## C3Ge2Si3Sn2 in R3m, no. 160
LDA results
atomic volume: 16.0 Å3/atom

## WC-type NNb in P-6m2, no. 187, biaxially strained by -0.5% in the (0001) plane
LDA results
atomic volume: 10.4 Å3/atom
measured: unstrained NNb (P-6m2): volume = 10.44 Å³/atom (diffraction)

## cobalt nickel silicide CoNiSi2 in P4/mmm, no. 123, biaxially strained by -1.2% in the (100) plane
PBEsol results
atomic volume: 10.6 Å3/atom

## Hg2S6TeZn5 in R3m, no. 160
Stillinger-Weber (force field) results
atomic volume: 22.6 Å3/atom

## Cd3Se2Te2Zn in Pm, no. 6, biaxially strained by -0.75% in the (001) plane
PET-OMat-S (machine-learned potential) results
atomic volume: 31.1 Å3/atom

## ClIO8Pd in R3, no. 146
rVV10 results
atomic volume: 14.8 Å3/atom

## Mn2P2S3Se3 in Cm, no. 8, biaxially strained by -0.5% in the (001) plane
rev-vdW-DF2 results
atomic volume: 21.4 Å3/atom

## PbHg2ZnTe4 in Pmm2
PBEsol results
atomic volume: 35.3 Å3/atom

## tetragonal BaO3Ti, [001] axis strained uniaxially by -0.5%
MACE-MPA-0 (machine-learned potential) results
atomic volume: 13.4 Å3/atom
measured: unstrained BaO3Ti (P4mm): volume = 12.81 Å³/atom (298 K, diffraction)

## Zr2PbSiO8 in I-4m2
PET-MAD-S 1.6 (machine-learned potential) results
atomic volume: 12.5 Å3/atom

## gallium arsenide GaAs
r2SCAN results
atomic volume: 22.7 Å3/atom
measured: volume = 22.59 Å³/atom (diffraction)

## yttrium niobium oxide YNbO4 in Cmmm, no. 65, under 12 GPa
PBE results
atomic volume: 12.6 Å3/atom
measured: YNbO4 (C2/c) at ambient pressure: volume = 12.36 Å³/atom (diffraction)